PBEsol run on InGaN2 [P3m1], +2% biaxial strain in the (0001) plane (remark: without LO-TO splitting) finished: ω_max(Γ) = 627 1/cm
PET-OMAD-S (machine-learned potential) run on Al₃AsSb₂ [P3m1], under biaxial strain of -1% in the (101̄0) plane (remark: without LO-TO splitting) finished: ω_max(Γ) = 353 1/cm
r2SCAN+D3(BJ) run on rock-salt AgCl [Fm-3m] (remark: without LO-TO splitting) finished: ω_max(Γ) = 129 1/cm [experiment: highest zone-centre phonon = 105 cm⁻¹ (290 K, far-infrared reflection)]
r2SCAN run on PtHg₂ [P4/mmm] (remark: without LO-TO splitting) finished: ω_max(Γ) = 159 1/cm
LDA run on Si3Sn [P-4m2], +1.6% biaxial strain in the (001) plane, other dimensions held (remark: without LO-TO splitting) finished: ω_max(Γ) = 438 1/cm
rigid-ion Morse (force field) run on LiAlSn2O6 [R3] (remark: without LO-TO splitting) finished: ω_max(Γ) = 811 1/cm
PBEsol run on cubic perovskite BaZrO₃, under biaxial strain of +2% in the (110) plane (remark: without LO-TO splitting) finished: ω_max(Γ) = 489 1/cm [experiment: unstrained BaZrO3 (cubic perovskite, Pm-3m): highest zone-centre phonon = 520 cm⁻¹ (ceramic, IR spectroscopy)]
PBE+D3(BJ) run on TiPBr [P3m1], under biaxial strain of -1% in the (0001) plane (remark: without LO-TO splitting) finished: ω_max(Γ) = 396 1/cm